DFT results

compound & symmetry & case & functional & remark & E$_f$ [eV atom⁻¹] & expt. \\
\hline
tetragonal AgBiCrMoO$_8$ & I$\bar{4}$ & - & GGA-PBEsol & - & -1.55 & - \\
HfAl & P-6m2 & - & PET-OMat-S (machine-learned potential) & - & -0.21 & HfAl (Cmcm): formation enthalpy -79.79 kJ/mol (direct synthesis calorimetry) \\
monoclinic ordered FeTe$_{1.5}$S$_{0.5}$ & Pm & - & GGA-PBE & doubtful: it includes the strain energy of another functional's geometry & -0.18 & - \\
trigonal In$_6$As$_3$Sb$_2$P & P31m & - & PET-OMAD-S+D3(BJ) (machine-learned potential) & - & -0.07 & - \\
hexagonal NaSrP & P$\bar{6}$2m & - & GGA-PBE & - & -0.82 & - \\
monoclinic ScAlTaNbO$_8$ & P2 & - & GGA-PBE & doubtful: it includes the strain energy of another functional's geometry & -2.99 & - \\
orthorhombic PdAuSn$_8$ & C222 & - & PET-OMat-S (machine-learned potential) & - & -0.17 & - \\
cubic PbGe & F$\bar{4}$3m & - & optB88-vdW & doubtful: it includes the strain energy of another functional's geometry & 0.26 & - \\
SnHfO3 & R-3 & sheet, 1 layer & DFT-LDA & doubtful: it includes the strain energy of another functional's geometry & -2.82 & - \\
orthorhombic Al$_5$PAs$_3$Sb & Imm2 & - & GGA-PBE & - & -0.42 & - \\
ZrCl4 & P2/c & - & DFT-LDA & doubtful: it includes the strain energy of another functional's geometry & -2.01 & formation enthalpy -234.17 kcal/mol, or -2.0309 eV/atom (298 K, chlorination calorimetry) \\
trigonal In$_4$ScAlAs$_2$N$_4$ & P3m1 & - & PET-MAD-S 1.6 (machine-learned potential) & - & -0.34 & - \\
tetragonal Ba$_2$Ti$_2$S$_5$O & I4/mmm & - & MACE-MPA-0 (machine-learned potential) & - & -1.89 & - \\
rhombohedral AuAgI$_2$ & R3m & - & PET-MAD-S 1.6 (machine-learned potential) & - & -0.22 & - \\
trigonal MgCd$_2$ZnS$_4$ & P3m1 & - & MACE-MPA-0 (machine-learned potential) & - & -0.86 & - \\
orthorhombic CsSbWO$_6$ & Imma & - & GGA-PBE & doubtful: it includes the strain energy of another functional's geometry & -1.90 & - \\
trigonal TaNbC & P3m1 & - & GGA-PBE & doubtful: it includes the strain energy of another functional's geometry & -0.60 & - \\
Y2Si3N4O3 & P-421m & - & r2SCAN meta-GGA & doubtful: it includes the strain energy of another functional's geometry & -2.38 & - \\
rhombohedral MgAg & R$\bar{3}$m & - & PET-OMAD-S (machine-learned potential) & - & -0.11 & MgAg (B2, Pm-3m): formation enthalpy -37.6 kJ/mol \\
monoclinic In$_3$Ga$_2$AlP$_6$ & Pm & - & revTPSS & doubtful: it includes the strain energy of another functional's geometry & -0.28 & - \\
orthorhombic ordered Sn$_{0.5}$Ge$_{0.5}$O$_2$ & Pmmm & - & GGA-PBE & doubtful: it includes the strain energy of another functional's geometry & -1.54 & - \\
alpha-Bi$_2$O$_3$ & - & - & rSCAN & doubtful: it includes the strain energy of another functional's geometry & -1.35 & formation enthalpy -570.7 kJ/mol (298 K) \\
monoclinic Ti$_6$CN$_5$ & C2/m & - & PET-OMat-S (machine-learned potential) & - & -1.65 & - \\
alpha-Na$_2$IrO$_3$ & - & - & GGA-PBE & - & -1.21 & - \\